First-principles data

ordered In$_{0.5}$Ga$_{0.5}$Se [P4/mmm, No. 123] was studied in PET-OMAD-S (machine-learned potential) (remark: without LO-TO splitting), where its highest-frequency Γ mode without LO–TO splitting equals 155 cm⁻¹. FeNi$_3$B$_2$ [Fmm2, No. 42] ([010] axis strained uniaxially by +3%) was studied in LDA (remark: not the ground state), where its calculated electronic band gap equals 0.00 eV. Within HSE06@PBE, Ge4S2SeTe [Pm] (+1% uniaxial strain along [100]) is found to have a calculated min. direct gap of 1.265 eV. MgZnO2 [Pm] was studied in LDA, where its electron effective mass equals 0.26 m_0. InN [P-6m2, No. 187] (initial space group P-6m2) was studied in LDA, where its calculated electronic band gap equals 0.00 eV. When InN (P63mc) is measured, the band gap is 0.7 eV (photoluminescence). Ag$_2$Cu$_2$PF [P4mm, No. 99] (at 20 gigapascals) was studied in LDA, where its electronic density of states near the Fermi level (within about 0.2 eV) equals 0.253 states/eV per atom. Within PBEsol, Ag$_2$CuIn [P4/mmm, No. 123] (remark: without LO-TO splitting) is found to have a highest-frequency Γ mode without LO–TO splitting of 177 cm⁻¹. Within PBE, NaBiO2 [R-3m] is found to have a density ρ of 5.632 g/cm^3, a ⟨d$_{NN}$⟩ of 2.216 Å, a cell parameter a of 3.662 Å, a unit cell dimension c of 20.10 Å and a minimum pair distance r$_{min}$ around Bi sites of 2.435 Å. ordered GaAs$_{0.75}$Sb$_{0.25}$ [Pmm2, No. 25] was studied in PBEsol, where its Hill shear modulus equals 38.24 GPa, its modulus of elasticity (Hill average) equals 95.34 GPa, its Poisson's ratio (Voigt–Reuss–Hill average) equals 0.246, its empirical-model Hv equals 5.774 GPa, its speed of sound (longitudinal, polycrystalline) equals 4.592 km s⁻¹ and its polycrystalline transverse sound velocity equals 2.663 km s⁻¹. ordered Cs$_{0.5}$Na$_{0.5}$Cd$_4$Bi$_3$ [Pmmm, No. 47] was studied in MACE-MPA-0 (machine-learned potential), where its volume equals 33.0 Å^3/atom. Within PBE, MgCd$_2$S$_2$Se [P3m1, No. 156] is found to have a calculated min. direct gap of 1.128 eV. CuAlTi$_2$O$_6$ [R3, No. 146] ([1-100] axis strained uniaxially by -3%) was studied in HSE06, where its calculated min. direct gap equals 2.169 eV. Within PBE, TaWAl$_4$ [Cmmm, No. 65] is found to have a volume of 15.9 Å^3/atom. Within PBEsol, ordered CuScS$_{1.5}$Se$_{0.5}$ [C2, No. 5] is found to have a density ρ of 3.860 g/cm^3, a ⟨d$_{NN}$⟩ of 2.343 Å, a cell parameter a of 12.52 Å, a cell length b of 5.515 Å, a unit cell dimension c of 5.362 Å and a lattice angle β of the conventional cell of 114.3 deg. Within revTPSS, MnP-type ZrTe [Pnma, No. 62] is found to have a volume of 24.1 Å^3/atom. Measurements on it find a volume of 24.20 Å³/atom (293 K, diffraction). Within r²SCAN, Zn$_2$PH [P-6m2, No. 187] (at 4 gigapascals) is found to have a dilatation ΔV/V of -4.806 %.